Simulation summary

Q: What does r2SCAN+rVV10 give for Si3S4 (Cmmm)?
A: The enthalpy of formation is -0.3 eV per atom.

In experiments on AlCuTe2 (I-42d), the density is 5.5 g/cm³ (chalcopyrite).
Q: What does r2SCAN meta-GGA give for AlCuTe2 (I-42d)?
A: The density is 5.24 g cm⁻³, the decomposition energy (negative if stable) is -35 meV atom⁻¹ and the E_coh is 3.43 eV per atom.

Q: What does r2SCAN+rVV10 give for a (010)-oriented Bi2InCdNa surface (P2/m)?
A: The E_surf is 0.4 J/m2.

Task: estimate the r2SCAN meta-GGA result for AlZnAgO3 (P4/nmm).
Answer: density 5.94 g cm⁻³, decomposition energy (negative if stable) 311 meV atom⁻¹, E_coh 4.43 eV per atom and density of states at the Fermi level 0.14 per eV per atom

Task: estimate the r2SCAN+DMFT at 600 K with a fixed double counting, paramagnetic result for Al2RhFe (P4/mmm) (double counting: fixed, bands: r2scan, kelvin: 600).
Answer: DMFT bandgap E_g in the PM phase 0.0 eV, DMFT mass enhancement 1.40, Sommerfeld coefficient γ per formula unit from DMFT 6.7 mJ/(mol K²), largest long-lived local moment along one axis in paramagnetic DMFT 0.30 Bohr magnetons and highest DMFT-calculated instantaneous local moment along the quantization axis 1.57 Bohr magnetons

Q: What does r2SCAN+rVV10 give for a (33-1)-oriented Zn2CdTeSe2 surface (Cc)?
A: The E_surf is 0.4 J/m2.

Task: estimate the r2SCAN+rVV10 result for MoYSe3 (P-1).
Answer: density 5.89 g cm⁻³, decomposition energy (negative if stable) 96 meV atom⁻¹, E_coh 5.03 eV per atom and density of states at the Fermi level 0.14 per eV per atom

Task: estimate the r2SCAN meta-GGA result for Ga2Mn3Li4Te9 (C2).
Answer: G-modulus 6 GPa and E-modulus 16 GPa

Task: estimate the HSE06 hybrid DFT result for OsYO4 (P21).
Answer: theoretical E_g^dir 2.05 eV, density 7.83 g cm⁻³ and decomposition energy (negative if stable) 9 meV atom⁻¹

Q: What does r2SCAN meta-GGA give for WMg3N4 (Pmn21)?
A: The G-modulus is 62 GPa and the E-modulus is 160 GPa.

Task: estimate the r2SCAN+rVV10 result for BiZn2RhO5 (Cmcm).
Answer: magnetization M 0.0 μB/atom

Q: What does PBEsol+DMFT at 600 K with a fixed double counting, paramagnetic give for MnAs2 (Pnnm) (double counting: fixed, bands: pbesol, kelvin: 600)?
A: The DMFT bandgap E_g in the PM phase is 0.0 eV, the DMFT mass enhancement is 2.47, the Sommerfeld coefficient γ per formula unit from DMFT is 25.1 mJ/(mol K²), the largest long-lived local moment along one axis in paramagnetic DMFT is 1.17 Bohr magnetons and the highest DMFT-calculated instantaneous local moment along the quantization axis is 2.14 Bohr magnetons.

Task: estimate the r2SCAN meta-GGA result for Al8Fe7 (Cmmm).
Answer: enthalpy of formation -0.2 eV per atom

Task: estimate the r2SCAN meta-GGA result for PtSi2O6 (P-3).
Answer: density 4.44 g cm⁻³, decomposition energy (negative if stable) 46 meV atom⁻¹ and E_coh 5.74 eV per atom

Task: estimate the r2SCAN meta-GGA result for Mn3Hf2Si (P63/mmc).
Answer: density 10.11 g cm⁻³, decomposition energy (negative if stable) 49 meV atom⁻¹, E_coh 4.92 eV per atom and density of states at the Fermi level 0.65 per eV per atom

Experiment gives KFeO2 (Pbca) a formation enthalpy of -691 kJ/mol (298 K, thermochemical tables).
Q: What does r2SCAN+U give for KFeO2 (Cc)?
A: The enthalpy of formation is -1.8 eV per atom.

Q: What does r2SCAN meta-GGA give for Cr3LiN4 (P63/mmc)?
A: The K_0 is 239 GPa.

Q: What does r2SCAN+rVV10 give for Ag2ZnCoS3 (P63/mmc)?
A: The highest magnetic moment on any atom is 2.05 Bohr magnetons, the J_s is 0.00 T, the modulus of the electron spin polarization P(E_F) is 0.00 % and the energy by which FM order is favored over the best competing order is -9 meV per magnetic atom.

Experimentally, Co3S4 (phase not stated) has a density of 4.86 g/cm³ (cubic).
Q: What does r2SCAN+rVV10 give for Co3S4 (C2/m)?
A: The density is 5.05 g cm⁻³ and the E_coh is 4.40 eV per atom.

As measured, Li2Se (Fm-3m) has a formation enthalpy of -442.3 kJ/mol (calorimetry).
Q: What does r2SCAN meta-GGA give for Li2Se (I41md)?
A: The enthalpy of formation is -1.2 eV per atom.

Q: What does HSE06 hybrid DFT give for Th3P2N2 (R-3m)?
A: The theoretical E_g^dir is 1.81 eV.

Q: What does r2SCAN meta-GGA give for NiCoPr2C2 (I41/amd) (remark: not an altermagnet)?
A: The spin polarisation of the current along its most favourable direction is 0.00 %, the largest altermagnetic splitting between spin-up and spin-down bands is 0.00 eV and the average altermagnetic (AM) splitting of opposite-spin bands is 0.000 eV.

Task: estimate the HSE06 hybrid DFT result for Cs3SmSb2 (P-43m) (remark: 4f levels left out).
Answer: theoretical bandgap 0.5 eV

Task: estimate the r2SCAN meta-GGA result for Zn3Ni (Pm-3m).
Answer: magnetization M 0.0 μB/atom